First-principles data

Task: estimate the DFT-LDA result for RuCoNi₂Al₄ [No. 166] (+1.6% biaxial strain in the (0001) plane, other dimensions held).
Answer: total magnetic moment per atom 0.00 μB per atom

Task: estimate the GGA-PBE result for HfTiSiGeO₈ [No. 119] (remark: doubtful: it includes the strain energy of another functional's geometry).
Answer: formation energy per atom -2.57 eV atom⁻¹

Q: What does GGA-PBE give for LuGaGe [No. 187]?
A: The formation energy per atom is -0.47 eV atom⁻¹.

Q: What does r²SCAN give for CoSi [No. 225] (remark: doubtful: it includes the strain energy of another functional's geometry)?
A: The formation energy per atom is 0.32 eV atom⁻¹.
In experiments on CoSi (P213), the formation enthalpy is -100 kJ/mol (298 K).

Q: What does GGA-PBE give for SrCaRu₂O₆ [No. 121] (+3% uniaxial strain along [100])?
A: The density of states within about 0.2 eV of the Fermi energy is 0.509 states/eV per atom, the spin polarisation in the vicinity of the Fermi level is -42.21 %, the largest atomic spin magnetic moment is 1.313 μ_B, the strain energy per atom is 5.205 meV atom⁻¹ and the longitudinal stress in uniaxial tension (+) or compression (−) is 4.700 GPa.

Task: estimate the GGA-PBE result for NaCa₂LaTi₄O₁₂ [No. 111].
Answer: directionally averaged hole effective mass (harmonic mean) 1.805 m0

Task: estimate the GGA-PBE result for TaNiSi [No. 216].
Answer: incompressibility 187 GPa

Q: What does GGA-PBE give for hexagonal close-packed Al?
A: The incompressibility is 75 GPa.
In the lab, Al (Fm-3m) shows a bulk modulus of 70 GPa (approximate).

Task: estimate the PBE+D3(BJ) result for NbMo₃Se₈ [No. 25] (-3% uniaxial strain along [001]).
Answer: calculated VBM–CBM gap 0.00 eV

Task: estimate the MACE-MPA-0 (machine-learned potential) result for KLa₂TaO₆ [No. 14] (remark: doubtful).
Answer: formation energy per atom -3.21 eV atom⁻¹

Task: estimate the GGA-PBE result for MnCoZn₁₂ [No. 65].
Answer: total magnetic moment per atom 0.00 μB per atom

Q: What does GGA-PBE give for Cr6RuIrN2 [P4/mmm] (+3% biaxial strain in the (001) plane)?
A: The volume per atom is 11.5 Å³ per atom.

Task: estimate the rVV10 result for ottemannite Sn₂S₃ (+2% biaxial strain in the (010) plane).
Answer: volume per atom 25.3 Å³ per atom
When unstrained Sn2S3 (Pnma) is measured, the volume is 23.28 Å³/atom (diffraction).

Q: What does PET-OMat-S (machine-learned potential) give for InBi [No. 129] (remark: without LO-TO splitting)?
A: The highest Γ-point phonon frequency is 129 cm-1.

Task: estimate the PBEsol0 result for rutile TiO₂.
Answer: calculated VBM–CBM gap 4.04 eV
In experiments on TiO2 (P42/mnm), the band gap is 3.05 eV (rutile, crystalline).

Q: What does PET-OMat-S (machine-learned potential) give for Fe₂Co₃Au₃ [No. 99]?
A: The shear modulus (VRH average) is 48.53 GPa, the isotropic Young's modulus in the Voigt–Reuss–Hill (VRH) scheme is 131.5 GPa, the stiffness matrix element C11 is 201.9 GPa, the stiffness matrix element C12 is 127.8 GPa, the stiffness matrix element C13 is 131.6 GPa and the stiffness matrix element C33 is 175.2 GPa.